DFT results

CSe₂ (Pbcn) by HSE06+D3 -> calculated direct band gap 3.143 eV, hole effective mass m_h* harmonically averaged over directions 0.935 m₀
SrCaTi4O10 (P1), -2% biaxial strain in the (100) plane by HSE06 -> calculated direct band gap 4.702 eV, E_strained − E_unstrained 6.762 meV atom⁻¹, ⟨σ_∥⟩ (tension positive) -4.011 GPa
Mg₃Hg₅S₈ (R3m), at 1 GPa by r²SCAN -> calculated direct band gap 0.691 eV
CaIn₂SiO₆ (Cc), -1.2% biaxial strain in the (001) plane by r²SCAN0 -> calculated direct band gap 4.940 eV
LiLuNiSi (F-43m) by HISS -> calculated direct band gap 1.299 eV, hole effective mass m_h* harmonically averaged over directions 0.231 m₀
ScIn₃AlN₅ (Imm2) by DD-PBE0 -> calculated direct band gap 1.601 eV
LiAlO₂ (I-42d) by LDA -> calculated direct band gap 5.465 eV
Ca₂AuO₂Cl (R-3m), -2% biaxial strain in the (0001) plane by RS-DDH -> calculated direct band gap 4.696 eV
Al₆Sb₅As (Cm) by PBEsol+D3(BJ) -> calculated direct band gap 1.010 eV
Cd₅Hg₂STe₆ (Cm), -1.2% biaxial strain in the (001) plane by r²SCAN -> calculated direct band gap 0.556 eV
Pb₆ZnSTe₆ (R3m) by HSE06 -> calculated direct band gap 1.040 eV
HfSnO₄ (Pmn2₁), +3% uniaxial strain along [001], other dimensions held by HSE06@PBE -> calculated direct band gap 3.817 eV
YCdAsO (P4/nmm), on the lattice of YZnAsO by HSE06 -> calculated direct band gap 1.954 eV, hole effective mass m_h* harmonically averaged over directions 0.358 m₀
CH₆BF₄N₃ (R3m), at 2 GPa by GAM -> calculated direct band gap 5.743 eV [experimental value: CH6BF4N3 (R3m) at ambient pressure: optical gap = 6.42 eV (UV transmission cut-off edge)]
Ba2PbWO6 (C2/m) by DD-r²SCANH -> calculated direct band gap 3.457 eV
tetradymite-type Sb₂SeTe₂ by HSEsol -> calculated direct band gap 0.241 eV [experimental value: band gap = 0.34 eV (296 K, optical transmission)]
Zn₂SnPbW₂O₁₂ (P-3) by r²SCAN -> calculated direct band gap 2.084 eV
HfAl2F8 (C2/m), +1% biaxial strain in the (010) plane by evGW@r²SCAN -> calculated direct band gap 7.688 eV
Na₂ZnSnSe₄ (I-42m), at 2 GPa by GW (G0W0@r²SCAN) -> calculated direct band gap 3.147 eV
Pb₂Zn₄SSe₅ (Cm) by r²SCAN -> calculated direct band gap 1.954 eV
Mo₃S₄Se₂ (Cm), at 6 GPa by evGW0@PBEsol -> calculated direct band gap 1.369 eV
As₇PS₁₂ (Pm), on the lattice of Sb7PS12 by GW (G0W0@PBEsol) -> calculated direct band gap 1.315 eV
C₂₄H₁₂Br₆ (P-1) by vdW-DF-C09 -> calculated direct band gap 1.283 eV
BeHg3STe3 (Pmm2) by HSE06 (remark: doubtful) -> calculated direct band gap 0.452 eV